Calculated properties

| Formula | Space group | Case | Method | Remark | CBM depth below vacuum [eV] | expt. |
|---|---|---|---|---|---|---|
| GeBiSbSe4 | R3m | nanosheet, thickness 1 layer | DFT (LDA) | doubtful | 4.83 | - |
| InAl2AsBi2 | Cm | (010) surface plane, slab thickness = 8.9 Å | DFT-PBEsol | - | 3.65 | - |
| gallium(II) selenide | P-6m2 | nanosheet, N = 4 layers | HSE06@PBE | - | 3.73 | GaSe (phase not stated): electron affinity = 3.35 eV |
| SiO2 | - | (001) film, about 9 Å thick, with Se for the outermost O | DFT-PBEsol | - | 4.12 | - |
| 2H-WSSe | P63mc | sheet, 3 layers | PBE+D3(BJ) | doubtful | 5.24 | - |
| WSeTe | P-3m1 | nanosheet, N = 3 layers | r²SCAN+rVV10 | doubtful | 3.48 | - |
| γ-yttrium pyrosilicate | - | (010) surface plane, slab thickness = 10.8 Å | rev-vdW-DF2 | - | 2.66 | - |
| wurtzite indium(III) nitride | P63mc | (10-10) surface plane, slab thickness = 9.2 Å | hybrid DFT (HSE06) | - | 4.66 | InN (P63mc): electron affinity = 5.8 eV |
| Sc2TiSiO7 | Cm | (010) surface plane, slab thickness = 4.4 Å | DFT-PBE | - | 2.15 | - |
| rhombohedral LN | R3c | (11-20) surface plane, slab thickness = 5.2 Å | HSE06@PBE | - | 2.07 | LiNbO3 (R3c): electron affinity = 1.5 eV |
| Sn3S5Se | - | sheet | DFT (LDA) | doubtful | 5.46 | - |
| Sb4Se3Te3 | Cm | sheet, 1 layer | PBE+D3(BJ) | doubtful | 4.25 | - |
| Hf2N2ClBr | R3m | sheet, 1 layer | DFT-PBE | doubtful | 4.20 | - |
| rock salt magnesia | - | (110) surface plane, slab thickness = 14.9 Å | DFT (LDA) | - | 2.89 | MgO (Fm-3m): electron affinity = 1 eV |
| Ga2NAs | R3m | (11-20) surface, 7.2 Å film | PBE+D3(BJ) | - | 3.87 | - |
| Al2SeS | P-3m1 | nanosheet, N = 2 layers | DFT (r2SCAN) | - | 4.07 | - |
| MgSiP2 | Pna21 | (010) surface, 12.1 Å film | DFT-PBEsol | - | 3.99 | - |
| α-SnSe | Pnma | sheet, 3 layers | HSE06@PBE | - | 3.52 | SnSe (orthorhombic (GeS-type, Pnma)): electron affinity = 4.03 eV ((100) face, photoemission plus optical absorption) |
| orthorhombic Ca3NAs | - | (001) surface plane, slab thickness = 10.0 Å | DFT-PBEsol | - | 1.59 | - |
| chromium tantalate | I41md | (110) surface plane, slab thickness = 7.0 Å | hybrid DFT (HSE06) | - | 4.54 | - |
| lutetium trifluoride | P-3m1 | (10-10) surface plane, slab thickness = 16.5 Å | PW91 | - | 1.95 | - |
| Ag4BrClI2 | I4mm | sheet, 1 layer | PBE+D3(BJ) | doubtful | 4.46 | - |
| InBiGaAlSb4 | I-4 | (100) surface plane, slab thickness = 9.6 Å | DFT-PBEsol | doubtful: the cell's symmetry or starting geometry may have kept it from a lower structure | 4.47 | - |
| wurtzite InSb | P63mc | (10-10) surface, 4.0 Å film | PBEsol+D3(BJ) | - | 3.65 | InSb (zincblende, F-43m): electron affinity = 4.59 eV (298 K) |
| Sr2MgWO6 | I4/m | (100) surface, 8.4 Å film | DFT (r2SCAN) | - | 3.39 | - |
| Y2Sc3N5 | Immm | (010) surface plane, slab thickness = 4.7 Å | DFT-PBEsol | - | 2.66 | - |
| HfSSe | P3m1 | nanosheet, thickness 1 layer | DFT-PBE | doubtful | 5.20 | - |
| MgZn2O3 | C2 | (100) surface, 9.7 Å film | DFT-PBE | - | 3.78 | - |
| θ-aluminum oxide | - | (100) surface plane, slab thickness = 5.8 Å | WC | - | 3.00 | Al2O3 (phase not stated): electron affinity = 1 eV |
| SiSn | P63mc | (10-10) surface, 11.0 Å film, hydrogen-capped | HSE06@PBE | - | 3.40 | - |
| Sb2Se2Te | R3m | nanosheet, thickness 1 layer | DFT (LDA) | doubtful | 4.51 | - |
| Sb2Te3 | R-3m | sheet, 2 layers | r²SCAN+D3(BJ) | - | 4.19 | - |